DFT results

[r²SCAN+rVV10] B3N2Sb in R32, No. 155: electron effective mass m* = 0.89 m_e
[optB88-vdW] MnFeB2 in Amm2 (remark: doubtful: it includes the strain energy of another functional's geometry): E_f = -0.4 eV/atom
[DFT (r2SCAN)] calcium tantalum oxide CaTaO3 in R3c, No. 161: electronic density of states near the Fermi level (within about 0.2 eV) = 0.304 states/eV per atom
[MS-PBEl] Hf3In intermetallic in Pm-3n, No. 223: volume per atom = 21 Å3/atom
[DFT-LDA] Al3InO4Cl4 in Fmm2: calculated Eg = 4.2 eV
[DFT (PBEsol)] SrInSn intermetallic in P6_3mc, No. 186: electronic density of states near the Fermi level (within about 0.2 eV) = 0.491 states/eV per atom
[DFT (r2SCAN)] GaZnZr2Sc4C2 in I4/mmm, No. 139: E_f = -0.7 eV/atom
[PET-OMAD-S (machine-learned potential)] aluminum niobate (AlNbO4) in P2/c, No. 13: G_Hill = 81.26 GPa, aggregate Young's modulus Y (VRH) = 215.3 GPa, total energy with respect to the C2/m structure = 13.19 meV per atom, Poisson's ratio (Voigt–Reuss–Hill average) = 0.325, polycrystalline longitudinal elastic wave velocity vl = 7.852 km s⁻¹, vt (polycrystal) = 4.003 km s⁻¹
[HSE06+D3] ZrSe2Br2 in C2/m, No. 12, -3.6% (001) biaxial strain: minimum optical phonon frequency ω_min at the Γ point (imaginary modes negative) = 61.80 cm⁻¹
[hybrid DFT (HSE06)] Ce2N2S in P-3m1, No. 164: minimum optical phonon frequency ω_min at the Γ point (imaginary modes negative) = 119.2 cm⁻¹
[DFT (PBEsol)] HfZrRh6 intermetallic in P4/mmm, No. 123: bulk modulus K = 243 GPa
[hybrid DFT (HSE06)] antifluorite magnesium silicide: calculated smallest valence-to-conduction band gap at the same k-point = 2.532 eV; vs experiment: smallest direct gap = 2.17 eV (roughly, at 77 K, by reflectivity)
[hybrid DFT (HSE06)] Hf2VPd2 intermetallic in I4/mmm, No. 139: calculated Eg = 0.0 eV
[PET-OMat-S+D3(BJ) (machine-learned potential)] ZrRb2Cl4Br2 in I4/m, No. 87: minimum optical phonon frequency ω_min at the Γ point (imaginary modes negative) = 33.97 cm⁻¹
[DFT (r2SCAN)] magnesium mercury oxide MgHg3O4 in P-43m, No. 215 (remark: without LO-TO splitting): ω_max(Γ) = 499 cm⁻¹
[r²SCAN+SOC] YAu2Sn in I4/mmm: electronic density of states near the Fermi level (within about 0.2 eV) = 0.322 states/eV per atom, ⟨vF⟩ = 10.29 10⁵ m/s
[MACE-MPA-0 (machine-learned potential)] strontium lutetium gold sulfide SrLuAuS3 in Cmcm, No. 63: bulk modulus K = 55 GPa
[DFT-LDA] Ga4PAs2Sb in P-42m, No. 111: E_f = -0.3 eV/atom
[DFT (PBEsol)] antiperovskite Mn3HgN in Pm-3m (remark: not the ground state): electronic density of states near the Fermi level (within about 0.2 eV) = 1.120 states/eV per atom, spin polarization around the Fermi energy = -12.93 %, maximum local spin moment = 2.208 Bohr magnetons
[DFT (r2SCAN)] InZrAg intermetallic in P6_3/mmc, No. 194, at the lattice parameters of MgZrAg: bulk resistivity × MFP, c direction = 5.173 10⁻¹⁶ Ω m²
[PET-OMat-S (machine-learned potential)] RbVOBr4 in C2 (remark: doubtful: it relaxed to a cell whose proportions differ from the given one's by over 8%): G_Hill = 4.15 GPa, aggregate Young's modulus Y (VRH) = 9.53 GPa, Poisson's ratio (Voigt–Reuss–Hill average) = 0.150, polycrystalline longitudinal elastic wave velocity vl = 1.765 km s⁻¹, vt (polycrystal) = 1.133 km s⁻¹, Debye temperature from elastic constants = 113.6 K
[DFT (r2SCAN)] MgScCu2 intermetallic in Fm-3m, No. 225: elastic stiffness c44 = 55.81 GPa, Poisson's ratio (Voigt–Reuss–Hill average) = 0.295, polycrystalline longitudinal elastic wave velocity vl = 5.318 km s⁻¹, vt (polycrystal) = 2.870 km s⁻¹, Debye temperature from elastic constants = 378.4 K
[DFT (PBEsol)] Ni3SbSn2 in P6/mmm: minimum optical phonon frequency ω_min at the Γ point (imaginary modes negative) = 48.00 cm⁻¹
[DFT (r2SCAN)] In3Al2AsSb4 in R3m, at 0.5 GPa: relative volume variation = -0.973 %